Crystal  Symmetry  Case  Functional  Computed band gap [eV]  expt.
NiPt<sub>3</sub>TiSi<sub>3</sub>  Cmm2, No. 35  -  HSE06 hybrid DFT  0.00  -
Pb<sub>3</sub>S<sub>2</sub>Se(010)  P2<sub>1</sub>/m, No. 11  4.2 Å slab  r2SCAN meta-GGA  1.96  -
BaZrN2  P4/nmm  (100) surface, 6.2 Å film  r2SCAN meta-GGA  1.45  bulk BaZrN2 (P4/nmm): band gap = 1.97 eV (polycrystal, optical absorption edge)
Mg2HgZn2Te5  Imm2  (100) surface, 4.4 Å film  r²SCAN+rVV10  2.54  -
HfTiN<sub>2</sub>(100)  C2/m, No. 12  13.9 Å slab  r2SCAN meta-GGA  0.00  -
Sn<sub>2</sub>GeSi(010)  P2<sub>1</sub>/m, No. 11  H-terminated 4.3 Å slab  r2SCAN meta-GGA  2.03  -
Ag<sub>2</sub>Ga<sub>2</sub>SSe<sub>3</sub>  C2, No. 5  -  BEEF-vdW  0.70  -
wurtzite InSb  P6<sub>3</sub>mc, No. 186  -  HSE06 hybrid DFT  0.33  InSb (cubic, F-43m): band gap = 0.18 eV (300 K)
Sr<sub>6</sub>SeTe<sub>5</sub>(010)  C2/m, No. 12  6.9 Å slab  DFT (PBEsol)  1.03  -
Ga<sub>2</sub>Sn<sub>2</sub>Bi(101)  I4/mmm, No. 139  7.5 Å slab  WC  0.00  -
IrPt<sub>2</sub>B<sub>2</sub>(001)  C2/m, No. 12  10.8 Å slab  SCAN+rVV10  0.00  -
NbW5Mo4  P4/mmm  (110) surface, 8.9 Å film  EV93  0.00  -
InGa<sub>3</sub>BP<sub>5</sub>(11-20)  R3m, No. 160  3.8 Å slab  r2SCAN meta-GGA  1.86  -
Zr4IrGa  I422  -  r²SCAN-L  0.00  -
Fe<sub>2</sub>Co<sub>3</sub>Ga(10-10)  P-3m1, No. 164  10.3 Å slab  DFT (PBEsol)  0.00  -
Mg5Y  P4/mmm  -  DFT (PBEsol)  0.00  -
LaAs2  P21/c  (001) surface, 15.2 Å film  HSE06 hybrid DFT  0.59  -
KTi3O6  #11  -  PBEsol+DMFT  0.00  -
InAl<sub>4</sub>P<sub>4</sub>As  R3m, No. 160  -  optB86b-vdW  1.25  -
AuZn  P2<sub>1</sub>3, No. 198  -  HISS+SOC  0.00  AuZn (CsCl type, Pm-3m): band gap = 0 eV (a metal, no gap)
InZrF<sub>5</sub>  Cm, No. 8  -  DFT (PBEsol)  3.28  -
BaIn<sub>3</sub>Bi<sub>2</sub>(110)  C2/m, No. 12  10.6 Å slab  HSE12s  0.00  -
HfZn3AlGa2  C2/m  -  HSEsol  0.00  -
MoNiAu<sub>2</sub>(110)  P4mm, No. 99  7.8 Å slab  HSE12  0.00  -